First-principles data

Calculations on a 2D form of As₂Se₃ with PBE0@PBE yield an ionization energy of 5.89 eV.
Calculations on AgSbF₂Br₂ in P4mm (+1% biaxial strain in the (001) plane) with LDA (remark: doubtful: it relaxed to a cell whose proportions differ from the given one's by over 8%) yield a volume of 18.2 Å³/atom.
Calculations on Mg₂Cd₃S₄Se in R3m with GGA-PBE yield a density of 3.842 g/cm³, a mean distance to the nearest neighbour of 2.521 Å, a lattice constant a of 4.178 Å, a lattice constant c of 50.86 Å and a mean distance from the Cd site to its 4 nearest neighbours of 2.576 Å.
With LDA, we obtain for Cu₄BiAs in P4mm a theoretical band gap of 0.00 eV.
With TASK, we obtain for Cs₂Ni₃P₂Cl₂ in Fmm2 (at 2 GPa) a theoretical smallest direct gap of 1.852 eV.
Calculations on TiMoS4 in P-6m2 (+1.5% shear strain between [11-20] and [1-100]) with GFN1-xTB (tight binding) yield an energy relative to the unstrained cell of 0.546 meV/atom and a shear stress of 0.670 GPa.
With MS2, we obtain for ScAlP₂ in P3m1 a theoretical band gap of 1.94 eV.
Calculations on stannite-type Cu₂CdSnSe₄ (+1% biaxial strain in the (001) plane, other dimensions held) with GGA-PBEsol (remark: doubtful) yield a mean in-plane stress, positive in tension of 1.250 GPa.
Calculations on beta-CsPbI₃ (+2% biaxial strain in the (001) plane) with GGA-PBE yield a lattice constant a of 9.016 Å, a lattice constant c of 6.451 Å, a density of 4.565 g/cm³, a mean distance to the nearest neighbour of 3.409 Å, a shortest distance from I to its first shell of neighbours of 3.226 Å and a longest distance from I to its first shell of neighbours of 3.270 Å. Experiment gives unstrained CsPbI3 (β, tetragonal perovskite, P4/mbm) a = 8.827, c = 6.299 Å (high-temperature phase).
With PET-OMat-S (machine-learned potential), we obtain for YScN2 in P4/mmm (-4.5% uniaxial strain along [100], other dimensions held) (remark: without LO-TO splitting) a highest zone-center phonon frequency of 518 cm-1.
With GGA-PBE, we obtain for Na₂MnCl₄ in Pbam (+3% uniaxial strain along [001]) (remark: doubtful) a mean electron effective mass of 3.05 m_e.
With r²SCAN, we obtain for ZrNb₅C₆ in R32 (at 3 GPa) (remark: doubtful: the average over energy may be far from the value at the Fermi level itself, and can even change the other way) a density of states within about 0.4 eV of the Fermi level of 0.680 states/eV per atom.
With GGA-PBEsol, we obtain for Co4SiGe3 in R3 (+2% biaxial strain in the (0001) plane) a strain normal to the (0001) plane of -1.331 %.
With SevenNet-l3i5 (machine-learned potential), we obtain for SnHfSiO₆ in P2 (at 3 GPa) a volume of 19.6 Å³/atom.
Calculations on Ga₄AlAs₄Sb in Imm2 (-3.6% uniaxial strain along [001]) with GFN1-xTB (tight binding) yield an energy relative to the unstrained cell of 4.353 meV/atom and a uniaxial stress, positive in tension of -1.498 GPa.
Calculations on B1 ZrN with r²SCAN yield a volume of 12.1 Å³/atom. When it is measured, the volume is 11.99 Å³/atom (diffraction).